Calculated properties

divanadium hydride (V2H) [I41/amd], (001)-plane biaxial strain: -2% by PBEsol (remark: doubtful) → E_strained − E_unstrained 10.13 meV/atom
VNF [Cmmm] by MACE-MPA-0 (machine-learned potential) (remark: not the ground state) → V/N 11.2 Å3/atom
L10-ordered MnGa, (001)-plane biaxial strain: +1.5% by PBEsol (remark: doubtful) → E_strained − E_unstrained 3.786 meV/atom
Ba3Al2Pb2 [Immm] by r2SCAN → N(E) within ~0.2 eV of EF 0.328 states/eV per atom
ordered PbHf0.5Ti0.5O3 [P4mm], (100)-plane biaxial strain: +0.75% by AM05 → calculated band gap Eg 2.37 eV
EuMg2Bi2 [P-3m1], (0001)-plane biaxial strain: +0.8% by LDA → net spin moment 1.40 μB per atom [experiment: unstrained EuMg2Bi2 (trigonal CaAl2Si2-type, P-3m1): saturation moment per atom 1.36 μB (single crystal, 2 K, SQUID magnetometry)]
PbSnSSe [Pmm2] by LDA → formation enthalpy -0.48 eV atom⁻¹
YGaN2 [P3m1], under 3 GPa by r2SCAN → calculated min. direct gap 1.559 eV
AgBiVO4 [P4322] by PBE+U → formation enthalpy -1.60 eV atom⁻¹
ordered Sn0.5Si0.5C [P3m1], P3m1 configuration, 12% heteroatomic pairs by HSE06@PBE → calculated band gap Eg 1.78 eV
LuAg2GaO4 [P1] by r2SCAN → electron band mass 0.41 mₑ
ordered AlP0.25As0.75 [P3m1] by GFN1-xTB (tight binding) (remark: without LO-TO splitting) → ω_max(Γ) 414 cm-1
ordered In0.25Ga0.25Al0.5Sb [Pm], -0.5% axial strain in the [001] direction by PBEsol → longest Al–neighbour distance in the first coordination sphere 2.701 angstrom, mean transverse strain ε_trans 0.134 %
face-centered cubic cobalt by r2SCAN → elastic modulus C12 170.8 GPa, elastic modulus C44 164.6 GPa, largest local spin magnetic moment μ_spin 1.969 Bohr magnetons [experiment: C12 160 GPa (298 K), C44 92 GPa (298 K); Co (cubic close-packed (fcc), nanocrystalline, Fm-3m): ordered moment 1.8 μB (film, 21.6 nm, for Co, 300 K, SQUID magnetometry)]
In3AlN4 [Pm], -2.25% uniaxial strain along [010] by PBE → lattice parameter a 5.627 angstrom, unit-cell edge length b 3.367 angstrom, lattice constant c 6.059 angstrom, ρ 6.185 g/cm³, ⟨dNN⟩ 2.032 angstrom, min. In–1NN distance 2.126 angstrom
CoPt2Cu2 [R3m] by PET-OMat-S (machine-learned potential) (remark: without LO-TO splitting) → ω_max(Γ) 255 cm-1
2H-SnS2 [P-3m1] by PBE+D3(BJ) → lattice parameter a 3.664 angstrom, lattice constant c 5.788 angstrom, ρ 4.512 g/cm³, ⟨dNN⟩ 2.580 angstrom, min. S–1NN distance 2.580 angstrom, longest S–neighbour distance in the first coordination sphere 2.580 angstrom [experiment: a = 3.64 Å (hP3), density 4.46 g/cm³ (berndtite (beta))]
MnFePtNi [Pmm2], (001)-plane biaxial strain: -0.5% by PBEsol → N(E) within ~0.4 eV of EF 0.987 states/eV per atom, largest local spin magnetic moment μ_spin 3.412 Bohr magnetons
SbGaSe2Te [P3m1] by r2SCAN (remark: doubtful: it includes the strain energy of another functional's geometry) → formation enthalpy -0.28 eV atom⁻¹
InH2F [P4/mmm], ε = +1.5% along [001], all other strain components zero by r2SCAN → calculated band gap Eg 0.00 eV
sodium zinc orthosilicate (Na2ZnSiO4) [Pc], (001)-plane biaxial strain: +1.2% by r2SCAN → calculated band gap Eg 3.85 eV
rock-salt potassium iodide by PBE → ρ 2.978 g/cm³, ⟨dNN⟩ 3.591 angstrom, lattice parameter a 7.181 angstrom, average I-site bond length (6 nearest neighbors) 3.591 angstrom [experiment: density 3.12 g/cm³ (cubic, 298 K), a = 7.052 Å (NaCl structure, x-ray diffraction)]
NaIn2 [I4/mmm] by MACE-MPA-0 (machine-learned potential) → formation enthalpy -0.11 eV atom⁻¹
Sc6CoTe2 [P-62m], -1.5% uniaxial strain along [0001] by PBEsol → mean transverse strain ε_trans 0.393 %